Compound  Symmetry  Theory  Remark  E_form [eV atom⁻¹]  measured
GeS₂  #140  r2SCAN  -  0.04  GeS2 (P21/c): formation enthalpy -125 kJ/mol (at 298 K, by fluorine bomb calorimetry)
CsKRb2Ag4Te4  I4mm  r2SCAN+D4  -  -0.71  -
ordered Mg₀.₂Hg₀.₈S  #160  rev-vdW-DF2  doubtful: it includes the strain energy of another functional's geometry  -0.45  -
Ba2SrAs2  P-3m1  HSE06  -  -1.21  -
Li2BaCaAs2  P-3m1  PBEsol  -  -1.02  -
La5YO9  P31m  HSE06  -  -3.53  -
AgPd  #59  PET-OMat-S (machine-learned potential)  -  -0.05  -
CdZnMg₄O₆  #12  r2SCAN+D3(BJ)  -  -2.45  -
TlInS2-II  R-3m  r2SCAN  -  -0.70  -
ZnTi₂Sb₃  #115  HSE06  doubtful: it includes the strain energy of another functional's geometry  -0.38  -
Ca2Ga2O5  Fmmm  r2SCAN  -  -2.62  -
La2PSb  P4/mmm  PET-OMat-S (machine-learned potential)  -  -1.34  -
ordered SrZn₀.₇₅Hg₀.₂₅As  #1  LDA  doubtful: it includes the strain energy of another functional's geometry  -0.78  -
Al₃Ga₂Ti  #115  SevenNet-0 (machine-learned potential)  -  -0.26  -
CuNiNb  #107  MACE-MPA-0 (machine-learned potential)  -  -0.08  -
SnW₂S₃Se₃  #8  SCAN+rVV10  doubtful: it includes the strain energy of another functional's geometry  -0.38  -
InScPbCa  #216  r2SCAN  -  -0.46  -
ordered Ba₀.₇₅Ca₀.₂₅Se  #221  r2SCAN  -  -2.30  -
NbK₂F₄  #139  r2SCAN  -  -2.46  -
ordered Hf₀.₅Zr₀.₅Co₂  #216  HSE06  -  0.23  -
PbFe₃Ge₂  #187  HSE06  -  0.13  -
PbGe₉  #119  optPBE-vdW  -  0.08  -
ordered Mg₀.₅Hg₀.₅BeTe₂  #156  PBEsol  -  -0.33  -
B₄N₂PAs  #25  PET-MAD-S 1.6 (machine-learned potential)  -  -0.14  -
LiAgZnGeTe4  I-4  MACE-MPA-0 (machine-learned potential)  -  -0.36  -
Zn₂BeMgO₄  #156  SevenNet-0 (machine-learned potential)  -  -1.97  -
Pb₃SSe₂  #12  MS1  doubtful: it includes the strain energy of another functional's geometry  -0.49  -
ordered LaCr₂Si₁.₅Ge₀.₅C  #107  rev-vdW-DF2  doubtful: it includes the strain energy of another functional's geometry  -0.42  -
Hf2Co  P-3m1  r2SCAN  doubtful  0.05  -
InNiRuSc  #216  PBEsol  -  -0.38  -
TiTaC₂  #59  MACE-MPA-0 (machine-learned potential)  -  -0.83  -
Nb2ZnC  P63/mmc  r2SCAN  -  -0.46  -